First-principles data

compound	space group	case	functional	remark	result	experiment
Ru2Cu3Al10	P-1	neutral Al-on-Cu antisite (site 2 of 2), 30-atom cell	PBEsol	-	density of states within about 0.4 eV of the Fermi level 0.377 states/eV per atom	-
Al1 N6 Sc4 Y1(100) slab	No. 12	t_film = 14.2 Å	rev-vdW-DF2	-	work function 3.4 eV	-
RbGeVCl6	P312	(11-20) surface, 6.5 Å film	PBEsol	-	calculated band gap 0.7 eV	-
Cu1 Ge1 Mn2 O6	No. 146	-	PBEsol	-	density of states within about 0.4 eV of the Fermi level 0.430 states/eV per atom; spin polarisation near the Fermi level 62.30 %; largest spin moment on one atom 3.144 μB	-
germanium dioxide(001) slab	No. 12	t_film = 19.6 Å	HSE06	-	calculated band gap 4.5 eV	bulk GeO2 (amorphous): optical gap 5.6 eV (absorption edge, fused glass)
Ca2 K1 Rb1 Sb2	No. 99	-	HSE06	-	volume 40 Å³ per atom	-
As3 Ga5 In1 P3	No. 156	Zn at the In position, 1 out of 4	PBEsol	-	lattice constant a 3.930 Å; lattice constant c 19.64 Å; mean distance from the doped site to its 4 nearest neighbours 2.383 Å; change in volume per atom -1.386 %	-
RbNa2P	Pmmn	-	HSE06	-	formation energy -0.3 eV per atom	-
Rh3 S8	No. 148	-	LDA	-	density of states within about 0.4 eV of the Fermi level 0.348 states/eV per atom	-
ordered ZrS₀.₅Se₁.₅	No. 31	isolated sheet, 2-layer slab	mBEEF	doubtful	ionization potential 6.2 eV	-
chalcopyrite CuBSe2	I-42d	Ru substituting for Cu, 1 in 8	HSE06	doubtful: it includes the strain energy of another functional's geometry	substitution energy 2.5 eV	-
Ca1 Nb2 Ru3	No. 123	Mo at the Nb position, 1 out of 8	r2SCAN+rVV10	-	density of states within about 0.4 eV of the Fermi level 0.780 states/eV per atom	-
Rh2 Sc1 Zr1	No. 123	Ti at the Sc position, 1 out of 8	PBEsol	-	substitution energy 0.7 eV	-
Br2 Cs2 I4 Nb1	No. 139	Ta at the Nb position, 1 out of 4	PBEsol	-	substitution energy 0.1 eV	-
O6 Pt2 Rh1 Zn1	No. 65	Au at the Pt position, 1 out of 6	r2SCAN	-	lattice constant a 7.103 Å; lattice constant b 10.02 Å; lattice constant c 3.141 Å; mean distance from the doped site to its 6 nearest neighbours 2.076 Å; change in volume per atom 0.666 %	-
Ag1 Cs1 F3	No. 65	neutral vacancy on the F sublattice (site 1 of 2), 30-atom supercell	BLYP	-	density of states within about 0.4 eV of the Fermi level 0.305 states/eV per atom	-
Nb1 W1	No. 129	neutral vacancy on the W sublattice, 32-atom supercell	r2SCAN+SOC	-	density of states within about 0.4 eV of the Fermi level 0.721 states/eV per atom	-
Al5 Sc6 Zn1	No. 65	-	PBEsol	-	bulk modulus 82 GPa	-
BaSr2CrF8	P-1	(110) surface, 10.6 Å film	MS1	-	net magnetic moment 0.3 μB per atom	-
As2 Mn1 Sc6(101̄0) slab	No. 189	t_film = 12.5 Å	HSE06	-	calculated band gap 0.0 eV	-
B3 V1	No. 166	-	LDA	-	density of states within about 0.2 eV of the Fermi level 0.168 states/eV per atom	-
Ca1 Ir2 Si2 Sr1	No. 99	neutral vacancy on the Si sublattice (site 1 of 2), 24-atom supercell	HISS	-	density of states within about 0.4 eV of the Fermi level 0.371 states/eV per atom	-
Mn4ZnGaC2	P-6m2	(11-20) surface, 7.1 Å film	HSE06	-	net magnetic moment 1.4 μB per atom	-
Ni4 Zn1(101) slab	No. 87	t_film = 8.9 Å	optPBE-vdW	-	net magnetic moment 0.3 μB per atom	-
Cu4 Ge1 Se6 Si1 Te2 Zn2	No. 6	-	PBEsol	-	formation energy -0.3 eV per atom	-
calcium metagermanate perovskite(001) slab	No. 62	t_film = 7.9 Å	HISS	-	calculated band gap 4.0 eV	-
Ge1 Ni3 Pt1 Si3	No. 146	Co at the Pt position, 1 out of 4	LDA	doubtful: it includes the strain energy of another functional's geometry	substitution energy -0.8 eV	-
tritin tetroxide	No. 55	-	mBJ	-	onset of strong absorption (10 per μm) 2.759 eV; reflectance at 589 nm 17.16 %; refractive index at 589 nm 2.414; extinction coefficient at 589 nm 0.027; refractive index at 193 nm 1.701; extinction coefficient at 193 nm 1.035	-
As1 Bi3 S6	No. 36	Te at the S position (next to 1 As and 3 Bi), 1 out of 24	PBEsol	-	substitution energy 0.5 eV	-
barium tellurate	No. 14	-	HSE06	-	lattice constant a 5.962 Å; lattice constant b 5.054 Å; lattice constant c 14.67 Å	a = 5.908, b = 5.019 Å (single crystal, 295 K, single-crystal X-ray diffraction, on the paper's own axes)
Bi1 In1 Mg1	No. 62	neutral In on the Bi site, 24-atom supercell	r2SCAN	-	mean outward shift of the defect site's first shell of neighbours -0.125 Å; largest shift of a host atom 0.288 Å	-
Bi4 S2 Sb2 Se4 Te3	No. 2	-	PET-OMat-S+D3(BJ) (machine-learned potential)	-	shear modulus (Hill average) 18.06 GPa; Young's modulus (Hill average) 46.26 GPa; highest zone-centre vibration of the computed cell 221.6 cm⁻¹; energy of mixing from Bi6Se4S2Te3 and Sb6Se4S2Te3 in the P-1 structure -2.187 meV/atom; Poisson's ratio (Hill average) 0.281	-